How well do first-principles methods describe CsLaCdTe3 (Cmcm)?

Volume: calculated: HSEsol 39.2 Å³/atom; r2SCAN+rVV10 39.34 Å³/atom; PET-MAD-S 1.6+D3(BJ) (machine-learned potential) 39.08 Å³/atom; SevenNet-l3i5 (machine-learned potential) 41.82 Å³/atom; PBEsol 38.62 Å³/atom; r2SCAN+SOC 41 Å³/atom; HSE06+D3 37.03 Å³/atom; HSE06 41.24 Å³/atom; PET-OMat-S (machine-learned potential) 41.97 Å³/atom; r2SCAN 41.01 Å³/atom; PBE 41.89 Å³/atom | lab: 39.28 Å³/atom (293 K, diffraction)
Density: calculated: PBE 5.07 g/cm³; HSE06+D3 5.73 g/cm³; HSEsol 5.42 g/cm³; r2SCAN 5.17 g/cm³; HSE06 5.143 g/cm³; r2SCAN+rVV10 5.4 g/cm³ | lab: 5.404 g/cm³ (orthorhombic, calculated from X-ray cell)